DFT results

According to r2SCAN, orthorhombic LiZrNO [Pmmn, No. 59] has an effective mass of electrons of 0.72 m0.
In experiments on unstrained SrAg2Si2 (I4/mmm), the volume is 20.11 Å³/atom (diffraction). At the PBEsol level, tetragonal SrAg2Si2 [I4/mmm, No. 139] (+1% biaxial strain parallel to (001)) shows a cell volume per atom of 19.8 A^3/atom.
At the PBEsol level, Hf6Co4Cu5Au [Amm2] (-2.4% uniaxial strain along [001]) shows a cell volume per atom of 15.1 A^3/atom.
According to PBEsol, rhombohedral HgZn3S2Se2 [R3m, No. 160] (-1% biaxial strain parallel to (0001)) has a strain energy per atom of 1.814 meV atom⁻¹ and a direction-averaged in-plane stress σip (positive for tension) of -1.194 GPa.